Calculated properties

According to r2SCAN+rVV10, Sn2TiS3Se3 [P3m1] (at 1 GPa) has a volume of 22.7 Å3/atom.

According to BEEF-vdW, 3C-BaOsO3 (at 16 GPa) (remark: without LO-TO splitting) has an ω_max(Γ) of 650 cm-1.

According to GGA-PBEsol, KYLuF7 [Amm2] has a volume of 16.4 Å3/atom.

At the rev-vdW-DF2 level, Hf2Ti2O [P4/mmm] (uniaxially strained by +2% along [110]) (remark: without LO-TO splitting) shows an ω_max(Γ) of 480 cm-1.

According to GGA-PBEsol, SnSi3 [C2/m] has a volume of 23.2 Å3/atom.

According to PET-MAD-S 1.6+D3(BJ) (machine-learned potential), TiS3 [Cmcm] (-0.75% biaxial strain in the (010) plane) has a volume of 18.4 Å3/atom. As measured, unstrained TiS3 (P21/m) has a volume of 18.12 Å³/atom (293 K, diffraction).

According to DFT-LDA, Ba2Pt2Zn [R-3m] (remark: doubtful: it includes the strain energy of another functional's geometry) has a formation energy from the elements of -0.48 eV per atom.

At the rVV10 level, Zr4P2Se3S [Pm] (-0.75% uniaxial strain along [100]) (remark: without LO-TO splitting) shows an ω_max(Γ) of 361 cm-1.

At the rVV10 level, TaNbCS2 [C2/m] (on the lattice of TaNbCSe2) shows a DOS within ~0.2 eV of E_F of 0.309 states/eV per atom.

According to MACE-MPA-0 (machine-learned potential), Sr2TiNbO6 [I4/m] (+2% uniaxial strain along [110]) has a strain energy E_s of 3.657 meV/atom and a tension-positive uniaxial stress of 4.431 GPa.

At the PET-MAD-S 1.6 (machine-learned potential) level, Be2SiCN4 [I2_12_12_1] shows a B_0 of 258 GPa.

According to HSE06+D3(BJ), thionyl chloride [P2_1/m] (at 1 GPa) has a theoretical band gap E_g of 4.54 eV.

At the GGA-PBEsol level, SnGe [R-3m] (under biaxial strain of -2% in the (0001) plane) shows a volume of 28.0 Å3/atom.

According to HSE06+D3, LuHTeSe [Pm] (remark: without LO-TO splitting) has an ω_max(Γ) of 2409 cm-1.

According to MACE-MPA-0 (machine-learned potential), In5AlAs2Sb4 [P3m1] (remark: without LO-TO splitting) has an ω_max(Γ) of 301 cm-1.

At the GGA-PBEsol level, InGaAlBAs3N [P1] shows a volume of 17.9 Å3/atom.